According to MACE-MPA-0+D3(BJ) (machine-learned potential), tetragonal LaY3O4I4 (space group I4mm) has a formation energy of -3.04 eV per atom.

According to DFT (PBE), the (100) surface of WP2 (space group C2/m) (7.4 Å film) has a surface energy of 1.54 J/m².

At the RPBE+D3 level, triclinic MgZnGeSiN4 (space group P1) (remark: doubtful: it includes the strain energy of another functional's geometry) shows a formation energy of -0.67 eV per atom.

According to rev-vdW-DF2, the (100) surface of Sc2O3 (space group C2/m) (22.5 Å film) has an electron affinity of 3.01 eV.

According to DFT (PBE), orthorhombic TiSnP2N6 (space group Imm2) has a longitudinal speed of sound in a polycrystal of 7.878 km/s, a transverse speed of sound in a polycrystal of 3.851 km/s and an elastic Debye temperature of 539.0 K.

According to EAM (force field), the (110) surface of CoNiCu (space group I4mm) (7.1 Å film) has a surface energy of 1.81 J/m².

According to DFT (LDA), ZrTiSn2 (space group Pmn21) has a density of states within about 0.4 eV of the Fermi level of 0.555 states/eV per atom.

According to HSE06@PBE, a sheet of orthorhombic silicon phosphide (2-layer) has a theoretical smallest direct gap of 2.167 eV. In experiments on bulk SiP (Cmc21), the band gap is 1.71 eV.

At the PBEsol+D3 level, a sheet of monoclinic In4Se3S (space group Cm) (2-layer) shows a theoretical band gap of 1.00 eV.

At the DFT (r2SCAN) level, a neutral oxygen vacancy defect (v(O)) (site 4 of 6) in orthorhombic HfZr3O8 (space group Amm2) (pure-element reservoirs, 24-atom supercell) shows a formation energy of 6.35 eV.

At the DFT (PBE) level, the (11-20) surface of HgZnSe2 (space group P3m1) (4.2 Å film) shows an ionization energy of 5.82 eV.

At the DFT (PBEsol) level, triclinic Hf2Sn2TeS3Se4 (space group P1) (remark: doubtful: it includes the strain energy of another functional's geometry) shows an energy of mixing from HfSnS2Se2 and HfSnTe2Se2 in the C2 structure of 2.326 meV/atom.

According to DFT (PBEsol), the (010) surface of RuVO4 (space group P21/c) (7.2 Å film) has a density of states within about 0.2 eV of the Fermi level of 0.704 states/eV per atom.

At the DFT (PBEsol) level, monoclinic Ir2PdNiGe4 (space group Pm) shows a volume of 15.0 Å³ per atom.

At the PET-OMat-S (machine-learned potential) level, orthorhombic Cd3SeS2 (space group Imm2) shows a formation energy of -0.64 eV per atom.

At the hybrid DFT (HSE06) level, a neutral scandium vacancy defect (v(Sc)) (site 2 of 3) in monoclinic ScAlN2 (space group Cm) (simulation box of 36 atoms) (remark: doubtful: the moment doesn't fit the electron count, so bands are partly filled on this k-mesh) shows a theoretical widest gap near the Fermi level of 1.297 eV, a theoretical gap between filled and empty levels of 0.000 eV, a net spin moment of the cell of 0.750 μB and a largest spin moment on one atom of 0.481 μB.

According to PBE+D3(BJ), monoclinic MgSn3O4 (space group Cm) has a lattice constant a of 5.163 Å, a lattice constant b of 4.363 Å, a lattice constant c of 11.50 Å, a density of 5.782 g/cm³, a mean distance to the nearest neighbour of 2.099 Å and a β of the conventional cell of 99.79 °.

According to DFT (LDA), a sheet of Sb2Se3 (space group Pnma) (2 layers) has an electron affinity of 4.49 eV. Experiment gives Sb2Se3 (Pnma) an electron affinity of 4.15 eV.

According to DFT (PBEsol), the (100) surface of baddeleyite-type titanium dioxide (9.4-Å-thick slab) has an electron affinity of 5.26 eV. In the lab, TiO2 (phase not stated) shows an electron affinity of 4.1 eV (from conduction band minimum versus vacuum).

At the r²SCAN+D3(BJ) level, a germanium atom occupying a gallium lattice site (Ge(Ga)) (site 1 of 4) in trigonal Ga4Te2SeS (space group P3m1) (1 out of 16) (remark: doubtful: the moment doesn't fit the electron count, so bands are partly filled on this k-mesh) shows a theoretical gap between filled and empty levels of 0.000 eV.

At the DFT (r2SCAN) level, N substituting for O (5-fold site) in Ti4O5 (space group I4/m) (1 in 20) shows a substitution energy of 1.47 eV.

According to DFT (r2SCAN), the (100) surface of orthorhombic Si3GeSn2 (space group Imm2) (H-passivated thin film, t = 8.2 Å) has a surface energy relative to the bulk and H2 molecules of 0.156 J/m².

At the BLYP level, the (001) surface of NaCl-type scandium monocarbide (13.9-Å-thick slab) (remark: doubtful: it includes the strain energy of another functional's geometry) shows a surface energy of 1.08 J/m².

At the PET-OMAD-S (machine-learned potential) level, InGa2Al2AsSb4 (space group C2) shows a longitudinal speed of sound in a polycrystal of 4.087 km/s, a transverse speed of sound in a polycrystal of 2.255 km/s and an elastic Debye temperature of 244.7 K.

According to DFT (PBE), hexagonal CoNiP (space group P-62m) has an energy of mixing from Ni2P and Co2P in the P-62m structure of 0.968 meV/atom.

According to DFT (PBE), a neutral molybdenum-on-selenium antisite (Mo(Se)) in a sheet of molybdenum diselenide (supercell of 36 atoms at an in-plane biaxial strain of -1%) (remark: doubtful) has an electron affinity of 4.43 eV.

At the hybrid DFT (HSE06) level, rhombohedral MgCd2Zn2Te5 (space group R3m) shows a theoretical band gap of 1.71 eV.

According to DFT (r2SCAN), the (010) surface of Ru2Pt (space group Immm) (9.6 Å film) has a work function of 4.99 eV.

At the DFT (PBEsol) level, a neutral tin vacancy defect (v(Sn)) (next to 3 Ge and 1 Si) in monoclinic Sn3Ge3Si4 (space group Cm) (simulation box of 30 atoms) shows a net spin moment of the cell of 0.005 μB and a largest spin moment on one atom of 0.000 μB.

At the DFT (PBE) level, the (0001) surface of hcp thallium (11.1-Å-thick slab) shows a density of states within about 0.2 eV of the Fermi level of 0.467 states/eV per atom.

At the PET-OMat-S (machine-learned potential) level, the (100) surface of monoclinic YSc3In2N6 (space group C2/m) (14.6-Å-thick slab) shows a surface energy of 1.97 J/m².

According to PET-OMat-S (machine-learned potential), tetragonal Pb2MoWO8 (space group I-4) has a volume of 15.6 Å³ per atom.